Simulation summary

monoclinic ordered In0.5Ga0.5Te [P2/m] / TPSS / DOS near EF (about ±0.4 eV) 0.421 states/eV per atom
orthorhombic TaTi3Si3Ge [Pmm2], neutral silicon-on-titanium antisite (SiTi) (site 3 of 3), 32-atom supercell / r²SCAN+SOC / DOS near EF (about ±0.4 eV) 0.497 states/eV per atom
orthorhombic Ti2CN [Pmmn], neutral carbon-on-nitrogen antisite (CN), 32-atom supercell / DFT (PBEsol) / DOS near EF (about ±0.4 eV) 0.261 states/eV per atom
rhombohedral Si4Ge3C [R3m], cobalt replacing silicon (CoSi) (site 2 of 2), doped at 1 in 16, biaxially strained by +3% in the (111) plane / DFT (PBE) / DOS near EF (about ±0.4 eV) 0.190 states/eV per atom
BaSrTiNbO6 [Pmmm] / DFT (r2SCAN) / DOS near EF (about ±0.4 eV) 0.223 states/eV per atom / excess enthalpy over a mechanical mixture of P4/mmm Sr2TiNbO6 and P4/mmm Ba2TiNbO6 2.742 meV/atom
hafnium indium carbide MAX phase [P63/mmc], +1.5% biaxial strain in the (0001) plane, indexed on the ordered cell / PW91 / DOS near EF (about ±0.4 eV) 0.285 states/eV per atom
B2 LiMg [Pm-3m] / DFT (PBEsol) / DOS near EF (about ±0.4 eV) 0.413 states/eV per atom
cubic Li3In [Fm-3m], silver replacing lithium (AgLi) (next to 8 Li), 1 out of 24 / DFT (PBEsol) / DOS near EF (about ±0.4 eV) 0.382 states/eV per atom
tetragonal Pt5InP [P4/mmm], aluminum replacing indium (AlIn), 1 out of 4 / DFT (PBEsol) / DOS near EF (about ±0.4 eV) 0.256 states/eV per atom
cubic copper [Fm-3m] / DFT (PBEsol) / DOS near EF (about ±0.4 eV) 0.286 states/eV per atom
monoclinic W3GeSi5 [Cm], neutral carbon interstitial (C(i)), 27-atom supercell / DFT (PBE) / DOS near EF (about ±0.4 eV) 0.242 states/eV per atom
monoclinic ordered Si2.5Ge0.5C2 [Cm], neutral carbon-site vacancy (VC) (site 4 of 4), 30-atom supercell / DFT (PBEsol) / DOS near EF (about ±0.4 eV) 0.063 states/eV per atom
fcc iridium [Fm-3m] / DFT (PBE) / DOS near EF (about ±0.4 eV) 1.001 states/eV per atom / Voigt–Reuss–Hill shear modulus 221.2 GPa / Young's modulus E in the Hill approximation 548.5 GPa / elastic stiffness c11 590.6 GPa / elastic stiffness c12 231.1 GPa / elastic stiffness c44 254.2 GPa [expt.: shear modulus 210 GPa (fcc, 298 K, annealed), Young's modulus 517 GPa (fcc, 293 K, static), C11 580 GPa (fcc, 298 K), C12 242 GPa (single crystal, 300 K), C44 256 GPa (fcc, 298 K)]
cubic Si4GeC3 [P-43m], aluminum replacing silicon (AlSi), x_Al = 25% / GFN1-xTB (tight binding) (remark: doubtful: the average over energy may be far from the value at the Fermi level itself, and can even change the other way) / DOS near EF (about ±0.4 eV) 0.345 states/eV per atom
ZrAl3-type Pd3Tl / DFT (r2SCAN) (remark: doubtful) / DOS near EF (about ±0.4 eV) 0.377 states/eV per atom
Sn3SiGe4 [P-43m], Al substituting for Sn, 1 in 12 / PBE+D3(BJ) (remark: doubtful) / DOS near EF (about ±0.4 eV) 0.128 states/eV per atom
orthorhombic Ta3VO8 [Cmmm], neutral tantalum-site vacancy (v(Ta)) (site 2 of 2), 24-atom supercell / DFT (PBE) / DOS near EF (about ±0.4 eV) 0.232 states/eV per atom / spin polarisation near the Fermi level 79.46 % / total spin magnetic moment of the cell 2.999 μB / largest single-site spin moment (m_max) 1.259 μB
trigonal Be2GaTi3 [P-3m1] / DFT (PBE) / DOS near EF (about ±0.4 eV) 0.696 states/eV per atom
cubic HfTa3C4 [Pm-3m], phosphorus replacing carbon (PC) (next to 2 Hf and 4 Ta), 1 out of 16 / DFT (PBEsol) / DOS near EF (about ±0.4 eV) 0.313 states/eV per atom
cubic platinum [Fm-3m] / SCAN / DOS near EF (about ±0.4 eV) 1.391 states/eV per atom
monoclinic ordered PdTeSe0.5S0.5 [Pm], iodine replacing selenium (ISe), 1 out of 4 / r²SCAN+rVV10 / DOS near EF (about ±0.4 eV) 0.428 states/eV per atom
hexagonal ordered NiAs0.5Sb0.5 [P-6m2], neutral antimony-site vacancy (VSb), 32-atom supercell / DFT (r2SCAN) / DOS near EF (about ±0.4 eV) 0.538 states/eV per atom
orthorhombic ordered Hf0.25Zr0.25Ti0.5Si2 [C222], neutral titanium-site vacancy (VTi), 36-atom supercell / DFT (PBEsol) / DOS near EF (about ±0.4 eV) 0.390 states/eV per atom
δ′-niobium nitride [P63/mmc], phosphorus replacing nitrogen (PN), x_P = 25% / DFT-LDA / DOS near EF (about ±0.4 eV) 0.396 states/eV per atom
rock-salt scandium nitride / DFT (r2SCAN) / DOS near EF (about ±0.4 eV) 0.016 states/eV per atom
tetragonal Zr2N [P42/mnm], oxygen replacing nitrogen (ON), x_O = 25% / LDA+SOC / DOS near EF (about ±0.4 eV) 0.518 states/eV per atom
trigonal VSiC2 [P3m1] / DFT (r2SCAN) (remark: doubtful: the average over energy may be far from the value at the Fermi level itself, and can even change the other way) / DOS near EF (about ±0.4 eV) 0.384 states/eV per atom
PtNi3Si8 [P4/mmm], Pd substituting for Ni (site 1 of 2), 1 in 6 / BLYP / DOS near EF (about ±0.4 eV) 0.302 states/eV per atom
orthorhombic PdSn4 [Ccce] / DFT (PBE) / DOS near EF (about ±0.4 eV) 0.462 states/eV per atom
LiMn2Se4 [I41/amd] / DFT (PBE) / DOS near EF (about ±0.4 eV) 0.479 states/eV per atom / spin polarisation near the Fermi level 42.75 % / largest single-site spin moment (m_max) 3.447 μB
trigonal ordered Sn0.25Si0.25Ge0.5 [P3m1], neutral germanium-site vacancy (VGe) (site 2 of 4), 32-atom supercell / rev-vdW-DF2 / DOS near EF (about ±0.4 eV) 0.213 states/eV per atom
TaWN2 [P-6m2], O substituting for N, 1 in 18 / DFT (r2SCAN) / DOS near EF (about ±0.4 eV) 0.372 states/eV per atom